Computed values

## barium strontium iridium sulfide Ba2SrIrS6 in Fm-3m
GAM results
average volume per atom: 27 Å^3/atom

## CeGd2In3 intermetallic in P4/mmm
PBEsol+U results
average volume per atom: 26 Å^3/atom

## C7H7Cl2CuN7 in P-1, at 3 GPa
r2SCAN+D3(BJ) results
average volume per atom: 10 Å^3/atom
experiment: C7H7Cl2CuN7 (P-1) at ambient pressure: volume = 12.40 Å³/atom (173 K, diffraction)

## C12H12Br2Cl2AuN2 in P-1, +1.2% uniaxial strain along [100]
HSE06+D3(BJ) results
average volume per atom: 12 Å^3/atom

## La2TiZnSb2O2 in P-4m2
DFT-PBEsol results
average volume per atom: 21 Å^3/atom

## NaBaAgHfS4 in P-42c
MACE-MPA-0 (machine-learned potential) results
average volume per atom: 27 Å^3/atom

## lead tin oxide PbSnO3 in P4mm
DFT (LDA) results
average volume per atom: 14 Å^3/atom
experiment: PbSnO3 (Fd-3m): volume = 15.39 Å³/atom (diffraction)

## Ge2Bi2Te5 in Cm, (100) plane strained biaxially by +1.6%
DFT-r2SCAN results
average volume per atom: 34 Å^3/atom